Calculated properties

DFT-PBE run on beta-K2SO4 (remark: the highest of several in any direction) finished: long-wavelength LO phonon frequency ωLO = 1139 cm^-1
DFT-PBEsol run on LaCu2 (P6/mmm) finished: a-axis length = 4.270 Å, unit-cell parameter c = 3.769 Å; vs observed: a = 4.346, c = 3.82 Å (300 K, powder X-ray diffraction)
r2SCAN+D3 run on CuSe3Br (Pmna, orthorhombic) finished: a-axis length = 14.332 Å, b = 4.587 Å, unit-cell parameter c = 7.597 Å; vs observed: a = 14.363, b = 4.488, c = 7.696 Å (diffraction, on the paper's own axes)
r2SCAN0 run on RbBa2P5O15 (Pc, monoclinic) finished: computed band gap = 8.32 eV
HSEsol run on LiFePO4 (Pnma, orthorhombic) finished: computed band gap = 3.96 eV
mTASK run on silver tin selenide (Ag8SnSe6) (Pmn21, orthorhombic), on the r2SCAN structure (remark: it relaxed far from the starting structure) finished: computed Eg^dir = 0.90 eV; vs observed: band gap = 0.82 eV
vdW-DF3-opt2 run on SrGeO3 (Pm-3m) finished: effective isotropic shear modulus μ = 127 GPa, E_iso = 306 GPa, Poisson's ratio of a randomly oriented polycrystal = 0.207, C11 = 307 GPa, C12 = 108 GPa, C13 = 108 GPa
optB86b-vdW run on ZrGeO4 (I41/a) finished: C33 = 311 GPa, C44 = 74.3 GPa, C66 = 95.1 GPa
DFT-HSE06 run on monoclinic WO2 (P21/c) finished: W spin moment = 0.00 μB
r2SCAN+D4 run on silver iodide (AgI) (F-43m, cubic) finished: cell volume per atom = 35.0 Å3/atom; vs observed: volume = 34.31 Å³/atom (diffraction)
vdW-DF-cx run on rhombohedral B4C (R-3m, rhombohedral) finished: C33 = 514 GPa, C44 = 138 GPa, C66 = 186 GPa
DFT-r2SCAN run on rock-salt EuS finished: P-wave velocity = 4.28 km/s, Debye temperature TD = 288 K; vs observed: Debye temperature = 208 K (calorimetric, specific heat)
DFT (LDA) run on orthorhombic ZnSb finished: computed band gap = 0.00 eV; vs observed: band gap = 0.56 eV (298 K, from conductivity slope or optical absorption edge, not stated which)
LAK run on CuAs2O4 (P42/mbc) finished: computed band gap = 1.88 eV
HSEsol run on Co3S4 (Fd-3m) finished: heat of formation = -0.67 eV atom⁻¹; vs observed: formation enthalpy = -358.99 kJ/mol (298 K)
AM05 run on BiO(IO3) (Pca21, orthorhombic) finished: a-axis length = 5.628 Å, b = 11.120 Å, unit-cell parameter c = 5.712 Å; vs observed: a = 5.658, b = 11.039, c = 5.748 Å (296 K, diffraction, on the paper's own axes)
DFT-PBEsol run on KYbSiS4 (P21, monoclinic) finished: a-axis length = 6.358 Å, b = 6.426 Å, unit-cell parameter c = 8.575 Å, crystallographic angle β = 107.84 °; vs observed: a = 6.316, b = 6.557, c = 8.571 Å (single crystal, 298 K, single-crystal X-ray diffraction, on the paper's own axes)
DFT-PBEsol run on rock-salt RbF (remark: of the electrons alone, at long wavelengths) finished: refraction index = 1.46, n_max − n_min = 0.000; vs observed: refractive index = 1.396 (cubic, at 589 nm)
revPBE run on Ba3Bi2TeO9 (P-3c1, trigonal) finished: a-axis length = 6.298 Å, unit-cell parameter c = 15.199 Å; vs observed: a = 6.183, c = 14.864 Å (diffraction)
r2SCAN0 run on ε-FeSi (P213, cubic) finished: computed band gap = 0.83 eV; vs observed: band gap = 0.04 eV (approximate, correlated semiconductor, low-temperature gap)
r2SCAN0 run on Re3B (Cmcm) finished: cell volume per atom = 12.1 Å3/atom; vs observed: volume = 12.21 Å³/atom (diffraction)
rVV10 run on YCd4O(BO3)3 (Cm, monoclinic) finished: cell volume per atom = 12.3 Å3/atom; vs observed: volume = 11.94 Å³/atom (293 K, diffraction)
AM05 run on Pb2Nb2O3(SeO3)4 (C2/c, monoclinic) finished: cell volume per atom = 16.0 Å3/atom; vs observed: volume = 15.45 Å³/atom (293 K, diffraction)
rVV10 run on PbFCl-type SrClF finished: bulk modulus = 55 GPa; vs observed: bulk modulus = 61 GPa